First-principles data

| Compound | Symmetry | Case | Functional | Remark | Average volume per atom [Å³ per atom] | experiment |
|---|---|---|---|---|---|---|
| manganese metasilicate | R-3, rhombohedral | +0.8% biaxial strain parallel to (0001) | MACE-MPA-0 (machine-learned potential) | - | 10.1 | unstrained MnSiO3 (P-1): volume = 11.60 Å³/atom (diffraction) |
| lonsdaleite-type tin | - | - | r2SCAN | - | 35.4 | Sn (I41/amd): volume = 27.05 Å³/atom (diffraction) |
| AgCuHfSe3 | Cmcm | - | PET-OMAD-S (machine-learned potential) | - | 19.6 | - |
| scandium cobalt zinc germanide ScCo2ZnGe2 | P-3m1, trigonal | - | vdW-DF2 | - | 15.7 | - |
| V2W3 intermetallic | R-3m, rhombohedral | - | PBEsol | - | 14.5 | - |
| EuSn2 intermetallic | P-3m1, trigonal | - | r2SCAN | doubtful: it relaxed to a cell whose proportions differ from the given one's by over 8% | 31.4 | - |
| B4P2AsSb | Amm2, orthorhombic | at 10 GPa | GFN1-xTB (tight binding) | - | 12.6 | - |
| ferroelectric lithium niobate | - | -2% biaxial strain parallel to (0001) | r2SCAN | - | 10.3 | unstrained LiNbO3 (R3c): volume = 10.55 Å³/atom (diffraction) |
| lead magnesium tin sulfide Pb2MgSnS4 | Pmm2, orthorhombic | - | PBEsol | - | 23.3 | - |
| gallium aluminum phosphide GaAl2P3 | C222, orthorhombic | - | LDA | - | 19.9 | - |
| CrFeCoSi | F-43m | - | vdW-DF-cx | - | 10.7 | - |
| copper tin telluride Cu2SnTe3 | Imm2, orthorhombic | - | LDA | - | 27.5 | - |
| Lu2ZnTiO6 | R-3 | - | MS-B86bl | - | 12.0 | - |
| InS | Pnnm | -4.5% biaxial strain in the (010) plane | r2SCAN | - | 23.1 | unstrained InS (Pnnm): volume = 23.29 Å³/atom (diffraction) |
| sodium disulfide | C2/m, monoclinic | - | PET-OMAD-S+D3(BJ) (machine-learned potential) | - | 19.5 | NaS (R-3m): volume = 26.23 Å³/atom (diffraction) |
| MoNi4 | I4/m | +1.5% biaxial strain in the (001) plane | r2SCAN | - | 11.4 | unstrained MoNi4 (I4/m): volume = 11.66 Å³/atom (diffraction) |
| cesium lead thallium chloride CsPbTlCl6 | P312, trigonal | +2% biaxial strain parallel to (11-20) | PBEsol | - | 37.5 | - |
| LaCuS2 | R-3m | - | PBEsol | - | 28.7 | LaCuS2 (P21/c): volume = 20.86 Å³/atom (diffraction) |
| Al2Ga2N3As | P3m1, trigonal | +1% biaxial strain parallel to (0001) | HSE06 | - | 13.4 | - |
| hafnium zirconium lead oxide HfZr2PbO8 | I-42m, tetragonal | at 5 GPa | r2SCAN | - | 11.4 | - |
| Ga3InAs2Sb2 | R3m, rhombohedral | -1.5% biaxial strain parallel to (11-20) | r2SCAN | - | 26.7 | - |
| Na2InAlSe3S | P1 | - | r2SCAN | - | 27.2 | - |
| Mg2CdZnO4 | Cm | - | HSE06 | - | 12.9 | - |
| ordered Hf0.25Zr0.75N | Pmmm, orthorhombic | - | LDA | - | 11.5 | - |
| BaSrAl3GaO8 | P3 | - | rMS-RPBEl | - | 14.4 | - |
| TiRuPdPt | Pmmm | - | TPSS | - | 14.5 | - |
| Au4Al | I4/m | - | HISS | - | 16.8 | Au4Al (P213): volume = 16.59 Å³/atom (diffraction) |
| sodium copper sulfide NaCuS | P63/mmc, hexagonal | - | r²SCAN+D3(BJ) | - | 17.1 | - |
| yttrium nickel mercury germanide YNiHgGe2 | I-4m2, tetragonal | +1.5% biaxial strain parallel to (001) | MACE-MPA-0 (machine-learned potential) | - | 19.6 | - |
| Ti3MoCuNi intermetallic | I4/mmm, tetragonal | +2% biaxial strain parallel to (110) | r²SCAN+rVV10 | - | 14.6 | - |
| MnCo4Al2In intermetallic | Pmmm, orthorhombic | - | HSE06 | doubtful | 14.0 | - |
| Ge5SSe2Te2 | I4mm, tetragonal | - | rev-vdW-DF2 | - | 24.4 | - |